When Ge2C3 (R-3m) is calculated with DFT (LDA), the volume is 10.6 Å³ per atom.

We ran DFT-PBEsol on Sc2AgSnN4 (P-6m2) and found that its volume is 13.7 Å³ per atom.

When ZrRuNiSi2 (I-4m2) is calculated with SCAN, the volume is 14.3 Å³ per atom.

We ran DFT-PBE on Na3VO4 (I-42m) and found that its lowest optical phonon at the zone centre (negative if imaginary) is 136.2 cm⁻¹.

We ran optB86b-vdW on P (Cmce) (at 0.5 GPa) and found that its volume is 18.7 Å³ per atom. Experimentally, P (Cmce) at ambient pressure has a volume of 19.03 Å³/atom (293 K, diffraction).

We ran DFT-r2SCAN on GaN (P63/mmc) and found that its volume is 9.6 Å³ per atom. Measurements on GaN (P63mc) find a volume of 11.52 Å³/atom (diffraction).

When Sc2InN3 (Immm) (under +6.75% shear between [100] and [010]) is calculated with GLLB-SC, the theoretical smallest direct gap is 3.121 eV.

When BaSrPb2O6 (Cmmm) is calculated with SevenNet-0 (machine-learned potential), the formation energy is -1.73 eV per atom.

When ReSSe (P63mc) is calculated with PBE+D3(BJ), the density of states within about 0.2 eV of the Fermi level is 0.720 states/eV per atom, the shear modulus (Hill average) is 34.35 GPa, the Young's modulus (Hill average) is 85.62 GPa, the elastic constant C11 is 145.2 GPa, the elastic constant C12 is 9.99 GPa and the elastic constant C13 is 37.02 GPa.

We ran Stillinger-Weber (force field) on Zn5S4Se (I-4m2) (+2.4% biaxial strain in the (001) plane, other dimensions held) and found that its energy relative to the unstrained cell is 12.02 meV/atom and its mean in-plane stress, positive in tension is 3.810 GPa.

We ran revPBE on alpha-quartz GeO2 (P3221) and found that its theoretical smallest direct gap is 3.603 eV. When GeO2 (P3221) is measured, the band gap is 6.6 eV (hexagonal, quartz type).

When rocksalt LaSe is calculated with DFT-PBEsol, the formation energy is -1.98 eV per atom. In the lab, it shows a formation enthalpy of -398.5 kJ/mol, or -2.065 eV/atom (298.15 K, derived from measured atomisation enthalpy, Knudsen effusion mass spectrometry).

When Ga4N2PAs (P3m1) (+2.25% uniaxial strain along [0001]) is calculated with DFT (LDA), the density of states within about 0.2 eV of the Fermi level is 0.088 states/eV per atom, the energy relative to the unstrained cell is 5.107 meV/atom and the uniaxial stress, positive in tension is 4.422 GPa.

When anatase-type SnO2 (ε_biax = +2.4% in the (001) plane) is calculated with DFT-PBE, the hole mass (harmonic mean over directions) is 2.562 m_e.

We ran DFT (LDA) on SnGe (Fmmm) (+2.4% shear strain between [100] and [010]) and found that its theoretical band gap is 0.00 eV.

We ran DFT-PBE on CdHgZn2Se4 (P3m1) (+1% biaxial strain in the (11-20) plane) and found that its volume is 27.1 Å³ per atom.

We ran PET-OMAD-S (machine-learned potential) on CdHgZr2S6 (R32) (+0.8% biaxial strain in the (0001) plane) and found that its volume is 22.0 Å³ per atom.

We ran DFT (LDA) on NaNbSeS (P-6m2) (remark: doubtful) and found that its hole mass (harmonic mean over directions) is 0.658 m_e.

We ran DFT-r2SCAN on Ba2YCu3O8 (P4/mmm) (ε_biax = +1% in the (001) plane) and found that its strain normal to the (001) plane is -0.697 %.

We ran DFT-r2SCAN on HfTi2VO8 (P-4m2) and found that its lattice constant a is 3.821 Å, its lattice constant c is 9.735 Å, its density is 5.295 g/cm³ and its mean distance to the nearest neighbour is 1.953 Å.

When HfGe2NbO8 (Pmm2) is calculated with PBE+D3(BJ) (remark: doubtful), the density of states within about 0.4 eV of the Fermi level is 0.204 states/eV per atom.

We ran PBE+D3(BJ) on TiReS2Se2 (P-6m2) and found that its density of states within about 0.2 eV of the Fermi level is 0.684 states/eV per atom, its spin polarisation near the Fermi level is 50.98 % and its largest spin moment on one atom is 0.351 μB.

When Mn2STe (Pm) (uniaxial strain ∥ [100]: +0.75%) is calculated with r2SCAN+rVV10, the hole mass (harmonic mean over directions) is 0.773 m_e and the largest spin moment on one atom is 4.083 μB.

When Fe3Ni3AlSb (Amm2) (+1.5% equibiaxial strain in (001), other strain components zero) is calculated with DFT-PBEsol, the net magnetic moment is 0.82 μB per atom.